{"formula": "HfZrO4", "sg": "P21/c", "xc": "MACE-MPA-0 (machine-learned potential)", "energy relative to the Pmmn phase [meV/atom]": -11.00}
{"formula": "ordered TiSi₀.₆₂₅Ge₀.₃₇₅", "sg": "P2/m, No. 10", "case": "+4.5% biaxial strain in the (001) plane", "xc": "PET-MAD-S 1.6 (machine-learned potential)", "energy difference ΔE with respect to the unstrained lattice [meV/atom]": 26.26, "mean in-plane stress σ∥ (positive = tensile) [GPa]": 5.648}
{"formula": "ordered Hg₀.₅Mg₀.₅Se₀.₅Te₀.₅", "sg": "R3m, No. 160", "xc": "LDA", "remark": "doubtful: the gap is so narrow that the bands may be inverted", "hole eff. mass (directional harmonic avg.) [m_e]": 0.086}
{"formula": "NaI", "sg": "Pm-3m", "xc": "r2SCANh", "theoretical Eg^dir [eV]": 3.824, "experimental value": "NaI (Fm-3m): band gap = 5.9 eV"}
{"formula": "AsCr", "sg": "Pnma, No. 62", "xc": "PBE", "lattice constant a [Å]": 5.675, "unit cell dimension b [Å]": 3.577, "lattice parameter c [Å]": 6.277, "density ρ [g/cc]": 6.617, "average nearest-neighbor distance [Å]": 2.477, "d_min(As–first shell) [Å]": 2.477, "experimental value": "a = 5.741, b = 3.486, c = 6.222 Å (diffraction, on the paper's own axes), density = 6.81 g/cm³ (B31 (MnP type))"}
{"formula": "CuAu-ordered Ga₀.₅Al₀.₅As", "case": "-1.5% biaxial strain in the (001) plane", "xc": "GFN1-xTB (tight binding)", "energy difference ΔE with respect to the unstrained lattice [meV/atom]": 2.771, "mean in-plane stress σ∥ (positive = tensile) [GPa]": -1.322}
{"formula": "Si₂Sn", "sg": "Imm2, No. 44", "xc": "PBEsol", "softest optical mode frequency at q = 0 (negative if unstable) [cm-1]": 65.83}
{"formula": "BaMnSb2", "sg": "I4/mmm", "xc": "HSE03", "theoretical energy band gap [eV]": 0.0}